First-principles data

compound; space group; case; method; remark; result; experiment
orthorhombic CaO6PbZr2; Amm2; -; DFT (PBEsol); -; maximum distance from Zr to its first-shell neighbors 2.286 angstrom; -
MnPb; P213; -; DFT (PBE); not the ground state; V/N 22 A^3/atom; -
monoclinic AlIn5P6; Pm; +1% biaxial strain in the (001) plane; DFT-LDA; -; calculated minimum direct energy gap 0.464 eV; -
hexagonal MoSe4W; P-6m2; -; DFT-LDA; -; lowest zone-center optical phonon frequency (negative if imaginary) 27.29 cm-1; -
hexagonal TaTe4W; P-6m2; -; rev-vdW-DF2; -; "density 9.250 g/cm3; mean distance to the closest neighbouring atom 2.770 angstrom; lattice parameter a 3.604 angstrom; lattice constant c 13.96 angstrom; mean bond length between the Te site and its 3 nearest neighbours 2.770 angstrom"; -
hexagonal BiCu3InPd; P-6m2; at 8 GPa; MACE-MPA-0 (machine-learned potential); -; V/N 16 A^3/atom; -
Ag; Fm-3m; -; DFT (PBE); -; "DOS near E_F (about ±0.2 eV) 0.270 states/eV per atom; average Fermi velocity 14.20 10⁵ m/s; VRH shear modulus G 26.44 GPa; Hill-averaged Young's modulus 72.18 GPa; C11 103.9 GPa; C12 81.74 GPa"; shear modulus = 28 GPa (single crystal), Young's modulus = 83 GPa (polycrystal, annealed, commercial purity), C11 = 119 GPa (single crystal), C12 = 93.4 GPa (single crystal, 293 K)
cubic GaMo4Se8; F-43m; -2.4% biaxial strain in the (110) plane; MACE-MPA-0 (machine-learned potential); -; V/N 20 A^3/atom; unstrained GaMo4Se8 (F-43m): volume = 20.28 Å³/atom (300 K, diffraction)
monoclinic GeRu2Si; P2_1; +1.5% biaxial strain in the (001) plane; DFT (PBE); doubtful: the gap is so narrow that the bands may be crossed or inverted; calculated minimum direct energy gap 0.238 eV; unstrained RuSi0.5Ge0.5 (alloy, P213): band gap = 0.2 eV (electrical transport)
rhombohedral AsFe3Li2O8; R-3m; -; PBE+U; -; "lattice parameter a 5.986 angstrom; lattice constant c 14.55 angstrom"; -
orthorhombic Ca2OSb2Sr2; Imm2; -; DFT (PBE); without LO-TO splitting; maximum zone-center phonon frequency (no LO-TO splitting) 345 cm-1; -
ZrTi3O8; C2/m; at 6 GPa; DFT (PBE); -; calculated VBM–CBM gap 1.9 eV; -
monoclinic AsCdTe3; C2/m; -1% biaxial strain in the (001) plane; rev-vdW-DF2; doubtful; DOS near E_F (about ±0.2 eV) 0.218 states/eV per atom; -
cubic CaMn2Se4; Fd-3m; -; r2SCAN meta-GGA; -; net magnetic moment μ 1.1 μ_B/atom; -
cubic CdO; F-43m; -; DFT (PBE); -; V/N 17 A^3/atom; CdO (Fm-3m): volume = 12.95 Å³/atom (diffraction)
rhombohedral Al3N8V3; R-3m; -4.5% biaxial strain in the (0001) plane, other dimensions held; DFT (PBE); -; "mean distance to the closest neighbouring atom 1.830 angstrom; min. N–1NN distance 1.790 angstrom; maximum distance from N to its first-shell neighbors 1.966 angstrom"; -
trigonal SeTaTe3W; P3m1; -; r²SCAN+rVV10; -; DOS near E_F (about ±0.2 eV) 0.578 states/eV per atom; -
monoclinic GeSi5W3; Cm; -2% biaxial strain in the (010) plane; DFT (PBEsol); -; "maximum distance from Ge to its first-shell neighbors 2.642 angstrom; strain perpendicular to the (010) plane 0.728 %"; -
monoclinic Ge2SSe3Sn2; Pm; +5.4% shear strain between [010] and [001]; rev-vdW-DF2; -; "mean distance to the closest neighbouring atom 2.636 angstrom; min. Se–1NN distance 2.574 angstrom; maximum distance from Se to its first-shell neighbors 2.805 angstrom"; -
Pd5TlAs; P4/mmm; -; r2SCAN meta-GGA; -; DOS near E_F (about ±0.2 eV) 0.155 states/eV per atom; -
orthorhombic AuGe8Hg; C222; -; AM05; -; V/N 20 A^3/atom; -
orthorhombic HfO6Sr2Zr; Pmm2; -; MACE-MPA-0 (machine-learned potential); -; "VRH shear modulus G 60.00 GPa; Hill-averaged Young's modulus 157.8 GPa; VRH Poisson's ratio 0.315; polycrystalline longitudinal sound velocity 5.997 km/s; polycrystalline transverse sound velocity 3.119 km/s; θ_D from the mean sound velocity 425.5 K"; -
orthorhombic GeNi2Si; Pmn2_1; -1.2% uniaxial strain along [001]; DFT (PBE); -; "lattice parameter a 3.411 angstrom; lattice parameter b 5.338 angstrom; lattice constant c 5.672 angstrom; density 7.013 g/cm3; mean distance to the closest neighbouring atom 2.321 angstrom; min. Ge–1NN distance 2.366 angstrom"; -
monoclinic Nb2O8Pb3; C2; on the lattice of Pb3V2O8; HSE06 hybrid DFT; -; calculated minimum direct energy gap 4.460 eV; -